Benchmark for C6H9ClN2O6P2 (P-1)

Volume
- experiment: 10.31 Å³/atom (100 K, diffraction)
- calculated, r2SCAN+rVV10: 10.04 Å³/atom